| Formula | Space group | Case | Theory | Average volume per atom [A^3/atom] | experiment |
|---|---|---|---|---|---|
| CsIBr | C2/m, No. 12 | C2/m configuration, 100% heteroatomic pairs | DFT-r2SCAN | 51.5 | - |
| Al2ZnGeO6 | R3, No. 146 | - | DFT-r2SCAN | 9.1 | - |
| AuBaO2 | Cmmm, No. 65 | - | SevenNet-0 (machine-learned potential) | 18.7 | - |
| Hg3CdS2Se2 | Cmm2 | - | DFT-r2SCAN | 27.7 | - |
| HfZrSe2Te2 | P2/m, No. 10 | - | rVV10 | 28.9 | - |
| PbAg8 | I4/mmm, No. 139 | - | EAM (force field) | 18.5 | - |
| Cu3AgPb2Te6 | P1 | -1.5% uniaxial strain along [001] | SevenNet-0 (machine-learned potential) | 32.1 | - |
| Ni2CuSn | Fm-3m | -3% biaxial strain in the (111) plane | DFT-HSE06 | 12.5 | unstrained Ni2CuSn (Fm-3m): volume 13.05 Å³/atom (diffraction) |